DFT results

We ran r2SCAN+rVV10 on potassium thioantimonite in P2$_{1}$3, No. 198 and found that its static relative permittivity is 7.6.
When orthorhombic lanthanum scandate in Pnma, No. 62 is calculated with DFT-HSE06, the static relative permittivity is 28.3. As measured, it has a static permittivity of 30 (298 K).
We ran r2SCAN+U, with HSE06's ε∞ on zirconium vanadium oxide (ZrVO$_{4}$) in P2/c, No. 13 and found that its static relative permittivity is 24.8.
When zircon-type lanthanum vanadate is calculated with DFT-r2SCAN, the static relative permittivity is 12.0.
When potassium triniobate in Pmmn, No. 59 is calculated with DFT-HSE06, the static relative permittivity is 15.8.
We ran r2SCAN+rVV10 on AlGeTe in R$\bar{3}$m, No. 166 and found that its static relative permittivity is 10.2.
We ran r2SCAN+U, with HSE06's ε∞ on Bi2FeGaO6 in P1 and found that its static relative permittivity is 41.0.
We ran r2SCANh on magnesium antimonate in P4$_{2}$/mnm, No. 136 and found that its static relative permittivity is 9.6.
We ran DFT-r2SCAN on magnesium hafnium nitride (MgHfN$_{2}$) in I4$_{1}$/amd, No. 141 and found that its static relative permittivity is 42.3.
When Mg3MoN4 in Pmn21 is calculated with r2SCANh, the static relative permittivity is 9.5.
We ran r2SCAN, with HSE06's ε∞ on zirconium vanadium oxide (Zr$_{11}$VO$_{24}$) in P1, No. 1 and found that its static relative permittivity is 19.7.
When Cd3BeSe4 in I-42m is calculated with DFT-r2SCAN, the static relative permittivity is 9.9.
When calcium azide in Fddd, No. 70 is calculated with r2SCANh, the static relative permittivity is 7.1.
When zinc beryllium telluride (ZnBe$_{2}$Te$_{3}$) in Cc, No. 9 is calculated with r2SCANh, the static relative permittivity is 8.8.
When bismuth copper telluride (BiCuTe$_{2}$) in Pnma, No. 62 is calculated with r2SCAN+rVV10, the static relative permittivity is 34.9.
When sillenite-type Bi$_{12}$TiO$_{20}$ is calculated with r2SCANh, the static relative permittivity is 43.1. Experiment gives it a static permittivity of 46.
We ran DFT-r2SCAN on Cu2MgSiTeSe3 in Cm and found that its static relative permittivity is 9.8.
We ran DFT-HSE06 on Sr2Sb2O7 in Imma and found that its static relative permittivity is 13.8.
When CoAs$_{2}$O$_{6}$ in P$\bar{3}$1m, No. 162 is calculated with r2SCAN+U, with HSE06's ε∞, the static relative permittivity is 10.3.
When strontium titanium oxide (Sr$_{2}$Ti$_{3}$O$_{8}$) in Cmm2, No. 35 is calculated with r2SCANh, the static relative permittivity is 92.5.
We ran DFT-HSE06 on calcium yttrium telluride (CaY$_{2}$Te$_{4}$) in P2/m, No. 10 and found that its static relative permittivity is 14.1.
We ran HSEsol on In$_{2}$TeSe in R3m, No. 160 and found that its static relative permittivity is 9.9.
We ran DFT-HSE06 on ε-silver vanadium oxide and found that its static relative permittivity is 77.9.
We ran r2SCANh on titanium tungsten oxide (Ti$_{3}$W$_{2}$O$_{12}$) in Pbcn, No. 60 and found that its static relative permittivity is 26.1.
We ran HSEsol on magnesium cadmium sulfide (Mg$_{3}$CdS$_{4}$) in R$\bar{3}$m, No. 166 and found that its static relative permittivity is 17.0.
We ran r2SCAN+rVV10 on Ge$_{2}$TeS$_{2}$ in Cc, No. 9 and found that its static relative permittivity is 9.4.
When AgZn2GaS4 in I-42m is calculated with HSEsol, the static relative permittivity is 8.3.
When geikielite (magnesium titanate) is calculated with DFT-r2SCAN, the static relative permittivity is 18.0. When it is measured, the static permittivity is 17 (ceramic, at 5 GHz).
When silver zinc indium telluride (AgZn$_{2}$InTe$_{4}$) in I$\bar{4}$2m, No. 121 is calculated with r2SCANh, the static relative permittivity is 10.7.
When Ca$_{3}$FeSi$_{2}$O$_{8}$ in Pmc2$_{1}$, No. 26 is calculated with r2SCAN+U, with HSE06's ε∞, the static relative permittivity is 8.8.
When lithium orthotitanate in Cmcm, No. 63 is calculated with DFT-HSE06, the static relative permittivity is 7.9.
We ran r2SCAN+rVV10, with PBEsol's ε∞ on gadolinium aluminum oxide (Gd$_{4}$Al$_{4}$O$_{11}$) in Pm, No. 6 and found that its static relative permittivity is 24.0.